At the PET-OMat-S (machine-learned potential) level, tetragonal Mn3N2 (I4/mmm) (uniaxial strain ε = +1.5% along [001]) (remark: not the ground state) shows a volume per atom of 10 Å³ per atom.

At the r²SCAN level, TiZr3Rh4 (Pmmm) shows a volume per atom of 17 Å³ per atom.

At the PBEsol level, tetragonal Co2ZrGe3 (I4/mmm) (biaxial ε∥ = -1%, (001) plane) shows a volume per atom of 15 Å³ per atom.

According to r²SCAN, NpF3 (P63/m) has a volume per atom of 16 Å³ per atom.

According to r2SCAN+D3(BJ), monoclinic SO2 (Cc) has a volume per atom of 18 Å³ per atom. Measurements on SO2 (Aea2) find a volume of 18.45 Å³/atom (143 K, diffraction).

At the r²SCAN level, rhombohedral RhInF6 (R-3) shows a volume per atom of 13 Å³ per atom.

According to r²SCAN, MgCdSe2 (P-4m2) has a volume per atom of 28 Å³ per atom.

According to CHGNet 0.3.0 (machine-learned potential), vacancy-ordered double perovskite Rb2PtCl6 (Fm-3m) (+1% biaxial strain in the (001) plane) has a volume per atom of 29 Å³ per atom. Measurements on unstrained Rb2PtCl6 (Fm-3m) find a volume of 26.82 Å³/atom (diffraction).

At the PET-OMat-S (machine-learned potential) level, monoclinic MgAgSr2 (P21/m) shows a volume per atom of 36 Å³ per atom.

At the PBEsol level, hexagonal SnAlCu6 (P-6m2) shows a volume per atom of 13 Å³ per atom.

According to TM, Ti2FeIr2PdZn2 (P-4m2) (remark: doubtful: the cell isn't fully relaxed) has a volume per atom of 14 Å³ per atom.

According to r²SCAN, monoclinic GaAl3Ru2 (C2) has a volume per atom of 14 Å³ per atom.